We ran r²SCAN+DMFT at 600 K with no U on the anions on Ba3LaTi4O12 in R32 and found that its DMFT optical conductivity integrated up to 0.5 eV, normalized to the band-structure value is 83 %, its DMFT-calculated visible light transmission (VLT) through a 10 nm metal layer is 93 %, its flat-surface solar absorptivity calculated by DMFT is 82 %, its DMFT-calculated linear absorption coefficient for 5000 nm light is 21.0 per μm, its DMFT reflectance at 5000 nm is 90 % and its Eg from paramagnetic DMFT optics is 0.0 eV.
When Pd6BH2 in C2/m, No. 12 is calculated with r2SCAN meta-GGA, the E_form is -0.16 eV atom⁻¹.
When HfPtO4 in Pnma, No. 62 (temperature: 300) is calculated with Boltzmann equation in r²SCAN, the directionally averaged lattice thermal conductivity κL at 300 K from the r2SCAN phonon BTE is 20.33 W/m-K, the lowest directional κL at 300 K (r2SCAN) is 2.46 W/m-K, the r2SCAN anisotropy ratio (max/min) of the lattice thermal conductivity κL at 300 K is 19.2, the mean relative phonon linewidth at 300 K (r2SCAN) is 0.9 % and the coherence fraction κC/(κP + κC) at 300 K from r2SCAN BTE calculations is 1.00 %.
When W6VO12 in R3, No. 146 is calculated with r²SCANh, the E_form is -2.06 eV atom⁻¹.
When ordered Na0.5Li0.5BC in P-6m2, No. 187 is calculated with r2SCAN meta-GGA, the E_form is -0.28 eV atom⁻¹.
When pyrite-type GeO2 (temperature: 300, bands: hse06, carriers: electrons, doping: 19) is calculated with strained cells' levels (r²SCAN, without spin-orbit coupling), the deformation potential Ξ of the conduction band is 13.5 eV.
We ran Boltzmann transport at a constant relaxation time (r²SCAN's bands fitted to HSE06's, with spin-orbit coupling) on La5Ge3N in P63/mcm (temperature: 300, bands: hse06, doping: 20) and found that its thermopower at 300 K for hole doping of 10²⁰ cm⁻³ within the constant scattering time approximation is 66 μV K⁻¹, its hole conductivity effective mass m*c (p = 10²⁰ cm⁻³, T = 300 K) is 0.37 m0 and its Fermi surface complexity factor at 300 K for a hole concentration of 10²⁰ cm⁻³ is 2.7.
We ran HSE06 hybrid DFT on V3Hg2AgSr2O12 in I41/acd, No. 142 and found that its computed direct gap Eg^dir is 3.39 eV.
When the (111) surface of RhGa3 in P42/mnm is calculated with r2SCAN meta-GGA, the WF is 4.53 eV.
When orthorhombic ZnGeN2 in Pna21, No. 33 is calculated with r2SCAN meta-GGA, the K0 is 186 GPa.
When a (01-12) slab of AlBiSe2 in R-3m, No. 166 is calculated with r2SCAN meta-GGA, the surface formation energy is 0.22 J/m².
We ran HSEsol on WO3 in P3 and found that its computed direct gap Eg^dir is 3.00 eV, its theoretical density is 7.08 g/cm^3 and its energy relative to competing phases is 24 meV/atom. As measured, WO3 (P21/c) has a smallest direct gap of 3.5 eV (direct optical gap, photoelectrochemical) and a density of 7.16 g/cm³ (specific gravity).
We ran r2SCAN meta-GGA on zircon-type VBiO4 and found that its atomic volume is 14.3 A^3/atom. As measured, it has a volume of 14.63 Å³/atom (diffraction).
When the (210) surface of InGa3N4 in P-43m is calculated with r²SCAN+rVV10 (remark: may be polar), the surface formation energy is 2.49 J/m².
When TiPbSr2O6 in P21/c, No. 14 is calculated with r²SCAN, without spin-orbit coupling, over all directions, the average electron effective mass is 0.49 m0.
When AgHgInSe3 in C2221 is calculated with HSE06 hybrid DFT, the computed VBM–CBM gap is 1.32 eV.